Simulation summary

rev-vdW-DF2 gives Pb3BiAuSeS4 (Cm) a ρ_calc of 7.64 g/cm^3 and an E_hull (compound itself excluded from the hull) of 46 meV per atom. r2SCAN+rVV10 predicts that NaBi₃Se₅ (C2/m) has a net magnetic moment μ of 0.00 Bohr magnetons per atom. r2SCAN+rVV10 gives LiSrP (P6₃/mmc) a net magnetic moment μ of 0.00 Bohr magnetons per atom. AMSET (on r2SCAN's bands) predicts that Bi2GeO5 (Cmc21) (wavelength: 355, thickness: 2000, diameter: 80, bias: 5, gap: HSE06, bands: semilocal, shift: -0.45) (remark: with an input set by hand) has an electron drift mobility in the photodiode of 14.8 cm²/(V s) and a hole drift mobility in the photodiode of 2.2 cm²/(V s). r2SCAN gives TiO2 (P42/nmc) a net magnetic moment μ of 0.00 Bohr magnetons per atom. Ziman's formula (on r2SCAN's electron-phonon coupling, with PBEsol's spin-orbit correction) predicts that Ti₂TaVC₄ (I4̄m2) (spin-orbit: if heavy) has a temperature coefficient of the phonon-limited resistivity at 300 K of 0.395 % per K. r2SCAN+rVV10 gives HgPt₂Te₃ (P3̄m1) a net magnetic moment μ of 0.00 Bohr magnetons per atom. r2SCAN+U predicts that K5Cu3O4 (P21) (temperature: 300) has a c-axis lattice thermal conductivity at 300 K from the Boltzmann transport equation with r2SCAN+U of 0.81 W/(m·K). HSE06 gives ordered Ga₀.₇₅Al₁.₂₅O₃ (Pm) a volume of 9.7 Å³ per atom. r2SCAN's bands fitted to HSE06's (with spin-orbit coupling) gives Sn₃TeSe₂ (Pnma) (temperature: 600, bands: hse06, carriers: electrons, doping: 19) an energy gap Eg of the band structure used, at the HSE06+SOC level of 0.68 eV. r2SCAN gives V₄CN₃ (P6̄m2) a ρ_calc of 6.19 g/cm^3, an E_hull (compound itself excluded from the hull) of 112 meV per atom, a cohesive energy of the solid of 6.14 eV per atom and a density of states at the Fermi energy of 0.44 per eV per atom. r2SCAN predicts that Lu₂O₂Te (P3̄m1) has a shear elastic modulus of 68 GPa and an elastic modulus of 169 GPa. r2SCAN predicts that Sr₂Hg (Pnma) (remark: the magnetic order is undecided) has a maximum local magnetic moment of 0.06 Bohr magnetons, a volume magnetization μ0M of 0.03 T and an absolute value of the spin polarization at EF of 14 %. r2SCAN gives the Bi₃Ti₃O₁₁ (100) surface (Pn3̄) a surface energy per unit area of 0.74 J/m². r2SCAN predicts that CaTiO₃ (R3̄) has a net magnetic moment μ of 0.00 Bohr magnetons per atom. r2SCAN gives BiSc₇Se₁₂ (C2/m) a bulk modulus B0 of 48 GPa. r2SCAN gives VCoSi (P-62m) a shear elastic modulus of 123 GPa and an elastic modulus of 305 GPa. r2SCAN gives CaBiTiNbO₆ (R3) a width of the energy window where the principal components of Re ε differ in sign of 0.00 eV, a C*ab of 3, a perceptual lightness L* of 49, an a* (CIE 1976 L*a*b*) of 3, a b* of 1 and a minimum plasma frequency over polarization directions of 2.22 eV. r2SCAN+rVV10 gives Sb2SiO5 (C2/c) a ρ_calc of 5.33 g/cm^3 and a cohesive energy of the solid of 5.11 eV per atom. HSE06 gives TlCuHfSe₃ (Cmcm) a calculated smallest direct band-gap energy Eg,dir of 1.28 eV. r2SCAN gives BaBi4Ti2Sn2O15 (Cmc21) a bulk modulus B0 of 78 GPa. r2SCANh gives NdNbO₄ (I4₁/amd) a high-frequency dielectric constant ε∞ of 3.59, a wavenumber of the lowest optical phonon at the Γ point of 82 cm⁻¹ and a top of the phonon spectrum at Γ with the LO–TO correction applied of 906 cm⁻¹. PBEsol against the same mixture relaxed again predicts that Al₄Si₃O₁₂ (I4̄2d) (compare: mixture) has a PBEsol energy relative to the mixture of competing phases of 15 meV per atom. r2SCAN predicts that tetragonal BiOI (P4/nmm) has a bulk modulus B0 of 25 GPa. r2SCAN+rVV10 predicts that LiMg₂RuH₇ (P6₃/mmc) has a ρ_calc of 2.73 g/cm^3, an E_hull (compound itself excluded from the hull) of 5 meV per atom and a cohesive energy of the solid of 2.99 eV per atom. Boltzmann equation in r2SCAN gives MnGe₃O₈ (Cmmm) (temperature: 300) a mean phonon Γ/ω at 300 K (r2SCAN BTE) of 0.84 % and a coherence fraction κC/(κP + κC) at 300 K from r2SCAN BTE calculations of 1.30 %. GW (G₀W₀@r2SCAN) gives GeP (P4₂/m) a calculated E_gap of 0.78 eV. As measured, GeP (C2/m) has a band gap of 0.9 eV. phonons at Γ and the response to a field (r2SCAN+rVV10) predicts that AgHg₂AlTe₄ (I4̄2m) (temperature: 300, bands: hse06, carriers: holes, doping: 19) has an AMSET input static dielectric constant ε0 of 17.2 and an effective phonon energy for polar optical scattering of 10 meV. r2SCAN0 gives Rb₃ReO₅ (P3₁21) a static dielectric constant κ of 10.1. r2SCAN+U predicts that CaCrP₂O₇ (P1̄) has a formation enthalpy of -2.72 eV per atom. HSE06 gives Na₂BiAsS₄ (P1) a calculated E_gap of 1.56 eV. r2SCAN+rVV10 with independent particles and HSE06's gap gives Na₃Cu₃SeS₂ (Cmcm) a spread in the absorption edge across light polarizations of 1.59 eV, an electronic contribution to the relative permittivity at the independent-particle level of 5.56 and a theoretical maximum solar cell efficiency for a film 500 nm thick of 18.7 %.